We ran HSEsol on monoclinic Sc₂SiSe [C2/m, no. 12] and found that its mean atomic volume is 20.0 Å³/atom.

When cubic RhAu₃ [Pm-3m, no. 221] is calculated with PBEsol, the formation energy per atom is 0.16 eV atom⁻¹.

When tetragonal CoGa₂Se₄ [I-42m, no. 121] ((001) plane strained biaxially by +1.5%) is calculated with r2SCAN+rVV10, the total magnetic moment per atom is 0.00 Bohr magnetons per atom.

We ran PET-OMat-S (machine-learned potential) on half-Heusler ZrCoSb [F-43m, no. 216] and found that its mean atomic volume is 18.9 Å³/atom.

When HfAuAl [F-43m] is calculated with LDA, the bulk modulus B is 144 GPa.

Experiment gives SnS (Pnma) a hole mobility of 7.32 cm²/(V s) (polycrystal, 9e+14 carriers per cm³, 295 K, Hall mobility, van der Pauw Hall effect). Experiment gives SnS (orthorhombic, Pnma) at ambient pressure an electron mobility of 13 cm²/(V s). We ran PBEsol on HSE06 bands + SOC on alpha-SnS [Pnma] (at 3 GPa) and found that its spherically averaged electron mobility μn (300 K) is 382.2 cm² V⁻¹ s⁻¹ and its 300 K hole mobility μp, avg. over crystal directions is 197.8 cm² V⁻¹ s⁻¹.

When tetragonal Cd₅SeTe₄ [I-4m2, no. 119] is calculated with PBEsol, the mean atomic volume is 32.9 Å³/atom.

We ran PBEsol on YRhAu2 [P4/mmm] and found that its DOS within ~0.2 eV of EF is 0.141 states/eV per atom, its GH is 51.28 GPa, its Young's modulus E in the Hill approximation is 138.3 GPa, its elastic constant C11 is 220.7 GPa, its elastic constant C12 is 102.0 GPa and its elastic constant C13 is 129.6 GPa.

We ran vdW-DF-cx on tetragonal MgNi₂Ga [P4/mmm, no. 123] and found that its mean atomic volume is 12.8 Å³/atom.

When cubic Co₃InN [Pm-3m, no. 221] is calculated with PBEsol, the total magnetic moment per atom is 0.53 Bohr magnetons per atom.

We ran HSE06 on tetragonal MgSc₃Ru₂ [P4/mmm, no. 123] and found that its theoretical energy gap is 0.00 eV.

We ran r²SCAN on chalcopyrite zinc tin diarsenide (uniaxial ε_[001] = -2.4%, ε⊥ = 0) (remark: without LO-TO splitting) and found that its highest optical phonon frequency at Γ is 245 1/cm.